DFT results

| crystal | space group | system | functional | average volume per atom [Å³/atom] | experiment |
|---|---|---|---|---|---|
| Al3RuNb2 | P63/mmc, hexagonal | - | MACE-MPA-0 (machine-learned potential) | 16 | - |
| Al2In2La | I4/mmm, tetragonal | - | MACE-MPA-0 (machine-learned potential) | 25 | - |
| AlSc2N3 | Immm, orthorhombic | P = 2.5 GPa | HSE06 | 10 | - |
| Co2Si | Fm-3m, cubic | - | r2SCAN | 12 | Co2Si (Pnma): volume = 10.89 Å³/atom (diffraction) |
| SnAu2Ba2 | Immm, orthorhombic | +1.5% (100) biaxial strain | PBEsol | 30 | - |
| HgCs2IBr3 | Immm, orthorhombic | - | LDA | 40 | - |
| RbCs3Te2 | P-4m2, tetragonal | +0.75% (001) biaxial strain | HSE06 | 59 | - |
| Ir4LaSr | F-43m, cubic | - | HSE06 | 19 | - |
| In5CuCa | P4/mmm, tetragonal | - | optPBE-vdW | 25 | - |
| TiAl3-type Ga3Nb | - | [001] axis strained uniaxially by +0.8% | PET-OMat-S (machine-learned potential) | 16 | unstrained Ga3Nb (I4/mmm): volume = 15.65 Å³/atom (293 K, diffraction) |
| Zn2PbO4 | Fd-3m | - | HSE06 | 12 | - |
| SnTi3 | Pm-3m, cubic | [111] axis strained uniaxially by +0.5% | vdW-DF-cx | 17 | - |